Computed values

formula	symmetry	system	theory	remark	result	experiment
tetragonal copper monoxide	P4_2/mmc, No. 131	+3% biaxial strain in the (100) plane	r2SCAN meta-GGA	without LO-TO splitting	highest Γ-point phonon frequency 485 cm-1	unstrained CuO (monoclinic tenorite, C2/c): highest zone-centre phonon = 633.5 cm⁻¹ (powder, in situ Raman)
orthorhombic Al2B3As3Sb2	Imm2, No. 44	at 16 GPa	DFT (PBEsol)	without LO-TO splitting	highest Γ-point phonon frequency 688 cm-1	-
orthorhombic Ca2PF	Pmmn, No. 59	+3% biaxial strain in the (001) plane, other dimensions held	GW (G0W0 from HSE06)	-	theoretical energy gap 2.59 eV	-
tetragonal LaTiAu2Ga	I-4m2, No. 119	-	HSE06 hybrid DFT	-	K0 102 GPa	-
Hf4InC2As	P-6m2	-	HSE06 hybrid DFT	doubtful: it includes the strain energy of another functional's geometry	enthalpy of formation -0.95 eV per atom	-
beta-dialuminium titanium pentaoxide	-	+1.2% uniaxial strain along [010]	MACE-MPA-0 (machine-learned potential)	-	atomic volume 10.6 Å³/atom	-
orthorhombic CuNiCrS4	I222, No. 23	-	r2SCAN meta-GGA	-	average DOS within approximately ±0.4 eV of the Fermi level 0.554 states/eV per atom	-
tetragonal LaLuScAg3	I4/mmm, No. 139	-	DFT (PBEsol)	without LO-TO splitting	highest Γ-point phonon frequency 184 cm-1	-
hexagonal Mo4InC2As	P-6m2, No. 187	-	PET-OMAD-S (machine-learned potential)	without LO-TO splitting	highest Γ-point phonon frequency 622 cm-1	-
tetragonal Rh2Cu3	I4/mmm, No. 139	-	HISS	-	average DOS within approximately ±0.2 eV of the Fermi level 0.353 states/eV per atom; spin polarisation of the electronic states near the Fermi level -32.14 %; highest spin moment of any atom 1.429 Bohr magnetons	-
tetragonal Mg3Cu2In	P4/mmm, No. 123	+0.75% biaxial strain in the (001) plane	DFT (PBEsol)	-	average DOS within approximately ±0.2 eV of the Fermi level 0.301 states/eV per atom	-
CuPt	P4/nmm	-	HSE06 hybrid DFT	-	average DOS within approximately ±0.2 eV of the Fermi level 0.383 states/eV per atom; Fermi velocity averaged over the Fermi surface 8.310 10⁵ m/s	-